Computed values

formula & space group & case & method & theoretical bandgap energy [eV] & measured \\
\hline
SnSiO$_4$ & No. 3 & - & PBEsol0 & 5.14 & - \\
NaLiTa2O6 & Fm-3m & at 2.5 GPa & DFT (PBEsol) & 2.34 & - \\
YSc$_6$InN$_8$ & No. 65 & (001) plane strained biaxially by +4.5% & HSE06 hybrid DFT & 1.33 & - \\
Tl$_3$Br$_2$I & No. 187 & +1% [0001] uniaxial strain & HSE06@PBE & 2.23 & - \\
CdSnO$_2$ & No. 129 & 3 GPa & HSE06@PBE & 1.51 & - \\
cubic calcium difluoride & - & -0.75% [110] uniaxial strain & DFT (PBE) & 7.11 & unstrained CaF2 (Fm-3m): band gap 11.8 eV \\
GaAl4As5 & Cm & -3% uniaxial strain along [001] & mBJ & 1.88 & - \\
hexagonal tantalum disilicide & - & - & r2SCAN meta-GGA & 0.00 & band gap 0 eV (a metal, no gap) \\
ScGaAl$_2$O$_6$ & No. 155 & R32 configuration, 25% heteroatomic pairs & DFT (PBEsol) & 4.10 & - \\
YSc$_2$InN$_4$ & No. 123 & - & r2SCAN0 & 2.40 & - \\
rhombohedral barium bismuth oxide & - & - & r2SCAN meta-GGA & 0.15 & - \\
InZnAs & No. 216 & in the LiZnAs lattice & PBE+D3 & 0.00 & - \\